{"formula": "monoclinic Cu₂SiS₃", "xc": "r2SCANh", "calculated band gap [eV]": 2.4, "experimental value": "band gap = 2.56 eV (powder)"}
{"formula": "TiNb2O3", "sg": "Imma", "xc": "r2SCAN+U", "calculated density [g/cm3]": 6.46, "total DOS at the Fermi energy [per eV per atom]": 0.157}
{"formula": "MnTa3S6", "sg": "P6322", "case": "transition: Curie", "xc": "PBE force theorem", "Curie-Weiss temperature Θ_CW from force-theorem exchange parameters [K]": 15}
{"formula": "VRhPd2", "sg": "Cmcm", "xc": "r2SCAN", "site magnetic moment (max.) [μ_B]": 0.70, "magnetic polarization J [T]": 0.05, "modulus of the electron spin polarization P(E_F) [%]": 59}
{"formula": "TiSi₂O₆", "sg": "I4/mmm, no. 139", "xc": "r2SCAN", "calculated density [g/cm3]": 1.63, "decomposition energy (negative if stable) [meV atom⁻¹]": 68, "atomization energy per atom [eV per atom]": 6.51}
{"formula": "Mg₂NaPBr₂", "sg": "R3̄m, no. 166", "xc": "r2SCAN+rVV10", "calculated density [g/cm3]": 2.89, "decomposition energy (negative if stable) [meV atom⁻¹]": 37, "atomization energy per atom [eV per atom]": 3.21}
{"formula": "PbCa₂Cl₆", "sg": "P6̄, no. 174", "xc": "a fit to the RPA's screening (on r2SCAN's bands)", "inverse screening length [Å⁻¹]": 1.31}
{"formula": "AuNa₂CsS₂", "sg": "I4mm, no. 107", "xc": "HSE06", "magnetic moment per atom [μ_B/atom]": 0.0}
{"formula": "BePbF₄", "sg": "P4/n, no. 85", "xc": "r2SCAN+rVV10", "volume per atom [Å3/atom]": 12, "experimental value": "BePbF4 (Pnma): volume = 12.91 Å³/atom (diffraction)"}
{"formula": "Co₂AsO₅H", "sg": "Cc, no. 9", "xc": "r2SCAN+U", "calculated density [g/cm3]": 4.43, "decomposition energy (negative if stable) [meV atom⁻¹]": 54}
{"formula": "Rb₃AsSe₄", "sg": "Pnma, no. 62", "xc": "r2SCAN+rVV10", "calculated density [g/cm3]": 3.97, "decomposition energy (negative if stable) [meV atom⁻¹]": -36, "atomization energy per atom [eV per atom]": 3.03}
{"formula": "Fe₂MgF₆", "sg": "C2/m, no. 12", "xc": "PBE", "site magnetic moment (max.) [μ_B]": 3.44, "magnetic polarization J [T]": 0.00, "magnetic energy difference ΔE = E_other − E_FM (lowest-energy other order) [meV per magnetic atom]": -0.9}
{"formula": "TaMn₂As₂F₃", "sg": "Cm, no. 8", "xc": "r2SCAN+rVV10", "volume per atom [Å3/atom]": 16}
{"formula": "CuSiB₆S₂", "sg": "C2/m, no. 12", "xc": "r2SCAN+rVV10", "volume per atom [Å3/atom]": 12}
{"formula": "ZrCl₃", "sg": "Pmmn, no. 59", "xc": "r2SCAN+D4", "E_form [eV per atom]": -2.1, "experimental value": "ZrCl3 (phase not stated): formation enthalpy = -179 kcal/mol (single crystal, 298.15 K)"}
{"formula": "Na3U2Sb4", "sg": "P63/mcm", "xc": "PBE", "calculated density [g/cm3]": 7.16, "decomposition energy (negative if stable) [meV atom⁻¹]": 228, "atomization energy per atom [eV per atom]": 3.07, "total DOS at the Fermi energy [per eV per atom]": 1.30}